At the PBE+D3(BJ) level, NbMoS2Se2 [Pm, no. 6] shows a mean Nb-site bond distance (CN = 6) of 2.518 Å. According to r2SCAN, rutile TiO2 [P42/mnm] (+3% biaxial strain in the (100) plane) has a lowest optical-branch frequency at the BZ center (negative for an imaginary mode) of -141.4 1/cm. In experiments on unstrained VBO3 (R-3c), the saturation moment per atom is 0.362 μB (single crystal, static magnetisation). At the PBE level, calcite-type VBO3 (-1.2% biaxial strain parallel to (0001)) shows a net spin moment of 0.4 μB/atom. According to LDA, Sn2GeSiSe8 [Cmm2, no. 35] has a N(E) within ~0.4 eV of EF of 0.432 states/eV per atom. According to PBEsol, Ti2Nb3CrN6 [Cm] (remark: doubtful: it includes the strain energy of another functional's geometry) has a ΔEf of -1.3 eV/atom. According to PET-OMat-S (machine-learned potential), Nb4C3N [Pm-3m] has a Hill shear modulus of 149.4 GPa, a VRH-averaged elastic modulus E of 382.2 GPa, an elastic modulus C11 of 591.5 GPa, an elastic modulus C12 of 136.6 GPa and an elastic modulus C44 of 112.1 GPa. According to PBE, YbSi [Cmcm, no. 63] (+2% biaxial strain parallel to (100)) has a cell volume per atom of 24 A^3/atom. At the PBEsol level, Hf3ZrO8 [Amm2, no. 38] (-1% strain applied along the [001] axis) shows a strain-induced change in total energy of 1.229 meV per atom and an applied uniaxial stress (σ > 0 for tension) of -3.306 GPa.